Calculated properties

## ZrSSe in Imma
PET-OMat-S (machine-learned potential) results
volume: 25 Å³/atom

## Ta2S5 (tantalum sulfide) in Cmmm
r²SCAN results
volume: 25 Å³/atom

## ordered Ta0.5Nb0.5P in Imm2
SevenNet-l3i5 (machine-learned potential) results
volume: 16 Å³/atom

## Sr4AgCuO8 (strontium silver copper oxide) in C2/m, under biaxial strain of -1.5% in the (001) plane
GGA-PBE results
volume: 14 Å³/atom

## LiBO2 (lithium metaborate) in I-42d, -1% uniaxial deformation along [001]
PET-OMAD-S (machine-learned potential) results
volume: 7 Å³/atom
experiment: unstrained LiBO2 (P21/c): volume = 9.26 Å³/atom (diffraction)

## ZrTaSi2 (zirconium tantalum silicide) in P21/m, -2.4% uniaxial deformation along [001]
GGA-PBEsol results
volume: 16 Å³/atom

## Sb2AsPO10 in C2, +0.75% uniaxial deformation along [001]
GGA-PBE results
volume: 14 Å³/atom

## WGe2 in I4/mmm, at 4.5 GPa
RPBE results
volume: 15 Å³/atom